Calculated properties

| Formula | Symmetry | System | Method | Remark | Result | experimental value |
|---|---|---|---|---|---|---|
| WC-type NNb | - | uniaxially strained by -1% along [0001] | DFT (LDA) | - | cell volume per atom 10.4 A^3/atom | unstrained NNb (P-6m2): volume = 10.44 Å³/atom (diffraction) |
| β-Sn | I4$_{1}$/amd | - | DFT-r2SCAN | - | DOS within ~0.2 eV of E$_{F}$ 0.448 states/eV per atom; ⟨v$_{F}$⟩ 13.26 10⁵ m/s | - |
| 1T-TaS2 | P-3m1 | +1% uniaxial strain along [1-100], other dimensions held | PBE+D3(BJ) | without LO-TO splitting | highest Γ-point phonon frequency 374 cm^-1 | unstrained TaS2 (2H, P63/mmc): highest zone-centre phonon = 400 cm⁻¹ (Raman spectroscopy) |
| CoMg$_{8}$NiO$_{10}$ | P1 | - | PBE+U | - | lattice constant a 3.305 Å; unit-cell edge length b 3.319 Å; unit cell dimension c 25.48 Å | - |
| C$_{5}$CrTa$_{4}$ | R$\bar{3}$m | under biaxial strain of -1% in the (10$\bar{1}$0) plane | DFT-PBEsol | - | lattice constant a 3.133 Å; unit cell dimension c 36.85 Å; density 13.41 g/cm^3; ⟨d$_{NN}$⟩ 2.161 Å; d$_{min}$(C–first shell) 2.086 Å; maximum distance from C to its first-shell neighbors 2.233 Å | - |
| VMoS4 | P-6m2 | on the lattice of TaMoS4 | PBE+D3(BJ) | - | DOS within ~0.2 eV of E$_{F}$ 0.268 states/eV per atom; degree of spin polarisation around E$_{F}$ -51.88 %; highest spin magnetic moment among all atomic sites 0.759 μB | - |
| As$_{3}$In$_{4}$P | P$\bar{4}$3m | under biaxial strain of +1.6% in the (001) plane | GFN1-xTB (tight binding) | - | cell volume per atom 27.9 A^3/atom | - |
| Mg$_{2}$Sr Laves phase | - | - | WC | - | theoretical band gap 0.00 eV | - |
| ClI$_{2}$KSn | P4/mmm | at 4 GPa | DFT-PBE | - | lattice constant a 5.931 Å; unit cell dimension c 5.234 Å; density 4.032 g/cm^3; ⟨d$_{NN}$⟩ 3.024 Å; average of the 12 shortest interatomic distances from the K site 4.035 Å | - |
| LiCu3Al4O8 | C2 | -1.5% biaxial strain in the (010) plane, other dimensions held | DFT-PBEsol | - | strain energy per atom 5.078 meV atom⁻¹; average in-plane stress (tensile positive) -4.490 GPa | - |
| SSe$_{3}$Sn$_{2}$ | P$\bar{3}$m1 | at 1.5 GPa | PBE+D3(BJ) | - | harmonic mean of the directional hole effective masses 0.494 m_0 | - |
| MgZn3O4 | Pm | - | MACE-MPA-0 (machine-learned potential) | - | cell volume per atom 12.3 A^3/atom | - |
| AlNZr$_{2}$ | P6$_{3}$/mmc | under biaxial strain of +0.8% in the (0001) plane | TPSS | - | DOS within ~0.2 eV of E$_{F}$ 0.379 states/eV per atom | - |
| As$_{2}$In$_{4}$PSb | Cm | under biaxial strain of -2.25% in the (001) plane | DFT-PBEsol | - | maximum distance from Sb to its first-shell neighbors 2.765 Å; (001) out-of-plane strain 2.134 % | - |
| CuGaSTe | I212121 | -0.8% biaxial strain in the (010) plane | PBE+D3(BJ) | doubtful: the gap is so narrow that the bands may be inverted | harmonic mean of the directional hole effective masses 0.119 m_0 | - |
| O$_{7}$Sc$_{3}$Ta | Cmmm | - | MACE-MPA-0+D3(BJ) (machine-learned potential) | without LO-TO splitting | highest Γ-point phonon frequency 907 cm^-1 | - |